DFT results

chalcopyrite CuInTe$_2$, -3% uniaxial strain along [100], other dimensions held
functional: SCAN+rVV10
calculated minimum direct energy gap: 0.279 eV
measured: unstrained CuInTe2 (I-42d): band gap = 0.96 eV

HfZr$_3$Zn$_2$ [P4mm]
functional: PET-OMat-S (machine-learned potential)
compression modulus: 95 GPa

YGa$_4$N$_5$ [I4/m]
functional: r2SCAN meta-GGA
calculated bandgap: 1.72 eV

SiGe [P$\bar{6}$m2]
functional: HSEsol
remark: doubtful: it includes the strain energy of another functional's geometry
E − E$_{ZB}$: 9.18 meV/atom

CaMgS$_2$ [Cmcm]
functional: GGA-PBEsol
enthalpy of formation: -1.75 eV per atom

Cs2Sr2PBi [P4mm], +3% biaxial strain in the (100) plane
functional: SevenNet-l3i5 (machine-learned potential)
average volume per atom: 48.0 Å³ per atom

rhombohedral BiAlO$_3$ [R3c]
functional: r2SCAN meta-GGA
calculated bandgap: 3.45 eV

CaMg$_2$Hg$_2$ [I4/mmm]
functional: PET-MAD-S 1.6 (machine-learned potential)
remark: without LO-TO splitting
highest-frequency Γ mode without LO–TO splitting: 265 cm⁻¹

Sc$_2$CdO$_4$ [R3m]
functional: MACE-MPA-0 (machine-learned potential)
frequency of the lowest Γ-point optical mode (negative values denote imaginary frequencies): 64.64 cm⁻¹

chalcostibite CuSbS$_2$ [Pnma], at 8 GPa
functional: r2SCAN meta-GGA
frequency of the lowest Γ-point optical mode (negative values denote imaginary frequencies): 25.34 cm⁻¹
orientation-averaged phonon thermal conductivity at 300 K: 4.523 W m-1 K-1
average κ$_L$ at 300 K (isotopically pure): 4.545 W m-1 K-1
measured: CuSbS2 (Pnma) at ambient pressure: thermal conductivity = 1.5 W/(m K) (300 K)

SnPtS$_4$ [Imma]
functional: r2SCAN meta-GGA
mass density: 5.501 g/cm^3
nearest-neighbor distance averaged over all atoms: 2.426 Å
a-axis lattice constant: 7.146 Å
lattice parameter b: 7.352 Å
cell parameter along the c axis: 10.16 Å
average of the 3 shortest interatomic distances from the S site: 2.484 Å

AgCu$_2$SbO$_4$ [I$\bar{4}$2m]
functional: B1WC
remark: doubtful
calculated bandgap: 0.40 eV

Al$_4$N$_3$P [P$\bar{4}$3m], at 8 GPa
functional: r2SCAN meta-GGA
frequency of the lowest Γ-point optical mode (negative values denote imaginary frequencies): 254.3 cm⁻¹
orientation-averaged phonon thermal conductivity at 300 K: 93.73 W m-1 K-1
average κ$_L$ at 300 K (isotopically pure): 93.76 W m-1 K-1

Ti$_4$WCu$_3$ [P4/mmm]
functional: DFT-LDA
remark: doubtful: the smearing may have much effect on the result
density of states N(E) averaged over approximately E$_F$ ± 0.2 eV: 1.355 states/eV per atom
spin polarisation near the Fermi level: -0.25 %
max. atomic spin moment m$_s$: 0.234 μB

MgHfO$_3$ [Cmcm]
functional: r2SCAN+D3(BJ)
highest Gamma-point phonon wavenumber of the calculated cell: 710.9 cm⁻¹

Ti$_5$Pb [Cmmm]
functional: r2SCAN+SOC
average volume per atom: 18.2 Å³ per atom